crystal	space group	system	experimental value	method	result
hafnium titanate (HfTiO₄)	I4̄m2	-	HfTiO4 (orthorhombic, Pbcn): optical gap = 3.42 eV (nanostructure, nanocrystalline sputtered film, allowed indirect transition, optical transmission)	DFT (r2SCAN)	theoretical E_gap 2.40 eV
Ga₂₇Cs₈As₁₉	R3	-	-	r²SCAN+rVV10	theoretical E_gap 0.54 eV
Ag₃₁TlO₁₆N₁₆S₈	P1	-	-	r²SCANh	volume per atom 15.1 A^3/atom
Sn₂RuSr	Cmcm	(041)-oriented surface	-	DFT (r2SCAN)	WF 3.43 eV
AlMgBaLiSiN₄	I4̄	-	-	PBEsol ΔSCF, scaled to measurement	estimated energy of the first Ce³⁺ 4f–5d absorption band 1.98 eV
Al₆Co₈Y₉Lu	Pm	-	-	DFT (r2SCAN)	formation energy per atom -0.24 eV atom⁻¹
Ta₂LaO₆	R32	-	-	DFT (r2SCAN)	mass per unit volume 8.02 g cm⁻³; E_compound − E_competing phases 78 meV/atom; energy of cohesion 7.34 eV atom⁻¹; D(EF) 0.22 per eV per atom
GeH₂TeO₆	P1	(1̄11)-oriented surface	-	r²SCAN+D4	specific surface energy 0.55 J/m2